| crystal | space group | experimental value | method | volume [Å³/atom] |
|---|---|---|---|---|
| LaPt2Si2 | I4/mmm | - | r2SCAN | 18.7 |
| V5W2Re | P4/mmm | - | r2SCAN | 13.9 |
| Re3B | C2/m, monoclinic | Re3B (Cmcm): volume 12.21 Å³/atom (diffraction) | r2SCAN | 12.3 |
| CuPtO2 | I4122 | - | r2SCAN | 11.8 |